Crystal	Symmetry	System	experiment	Method	Remark	Result
CmO$_2$	Fm$\bar{3}$m	(1 1 0) surface, 9.5 Å film	-	LDA+U	-	largest spin moment on one atom 6.080 μB
K$_2$VBr$_6$	C2/m	-	-	TASK	-	largest spin moment on one atom 1.277 μB
Li$_2$CaHfF$_8$	I$\bar{4}$	$\mathrm{H_{i}}$[0] defect, 24-atom cell	-	LDA	doubtful: differences from other cells or methods may come from unequal k-meshes, smearings or other settings	largest spin moment on one atom 0.237 μB
Sr3Co2O4Cl2	-	(101) film, about 8 Å thick	-	HSE06	-	largest spin moment on one atom 2.517 μB
Ba$_2$PrSbO$_6$	R$\bar{3}$	-	-	HSE12s	-	largest spin moment on one atom 1.898 μB
Mn3N2	-	(101) film, about 11 Å thick	-	HSE03	not the ground state	largest spin moment on one atom 2.968 μB
fluorite NpO$_2$	-	(1 1 0) surface, 5.6 Å film	-	HISS	-	largest spin moment on one atom 2.670 μB
NiTa2O6	P42/mnm	-	ordered moment 1.6 μB (for Ni, 1.5 K, neutron powder diffraction)	r2SCAN	-	largest spin moment on one atom 1.676 μB
SrVZnF$_6$	P312	(11$\bar{2}$0) surface, 8.1 Å film	-	vdW-DF-cx	-	largest spin moment on one atom 2.761 μB
BaCuCrTe$_3$	P2$_1$/m	(0 1 0) surface, 6.3 Å film	-	r²SCAN+rVV10	-	largest spin moment on one atom 3.593 μB
ordered Cs$_{0.5}$K$_{0.5}$O	C2/c	$\mathrm{Va_{K}}$[0] defect, 32-atom cell	-	r2SCAN	doubtful: the cell's symmetry or starting geometry may have kept it from a lower structure	largest spin moment on one atom 0.194 μB
3R-AgGaO$_2$	-	$\mathrm{Cr_{Ga}}$ defect, 14.3% Cr	-	r2SCAN	doubtful: two programs disagree under PBEsol	largest spin moment on one atom 2.877 μB
AuCoF$_6$	P$\bar{1}$	two-dimensional structure, 2 layers	-	HSE12	-	largest spin moment on one atom 3.278 μB
LiRaFeF$_6$	P312	(11$\bar{2}$0) surface, 8.0 Å film	-	r²SCAN+rVV10	-	largest spin moment on one atom 4.163 μB
UCu$_2$P$_2$O$_{10}$	C2/m	-	-	PBEsol+SOC	-	largest spin moment on one atom 0.600 μB; largest orbital moment on one atom, in size 0.050 μB
Mn$_2$SCl$_2$	C2/m	-	-	OFR2	-	largest spin moment on one atom 4.352 μB
KCoCl$_3$	-	(10$\bar{1}$0)-cut slab, about 12 Å thick (on the ordered crystal's own axes), with Cs for the outermost K	-	HISS	-	largest spin moment on one atom 2.700 μB
HfCrS$_2$Te$_2$	P2/m	-	-	r²SCAN+rVV10	-	largest spin moment on one atom 2.956 μB
Ca2CuFeO3S	P4/nmm	(100) surface, 7.5 Å film	-	r2SCAN	-	largest spin moment on one atom 3.893 μB
Fe$_2$Ga$_2$S$_5$	P$\bar{3}$m1	two-dimensional structure, 1 layer	-	HSE06	not the ground state	largest spin moment on one atom 3.626 μB
CsReF$_6$	R$\bar{3}$	(11$\bar{2}$0) surface, 8.0 Å film	-	HISS	-	largest spin moment on one atom 1.153 μB
BaCoSe$_2$O$_8$	C2/m	-	-	HSE06	-	largest spin moment on one atom 2.738 μB; median energy of the optical transitions 13.46 eV
IrF$_4$	Fdd2	(1 0 0) surface, 14.0 Å film	-	r2SCAN	-	largest spin moment on one atom 1.422 μB
PuOCl	P4/nmm	(100) surface, 9.8 Å film	-	r2SCAN	-	largest spin moment on one atom 5.053 μB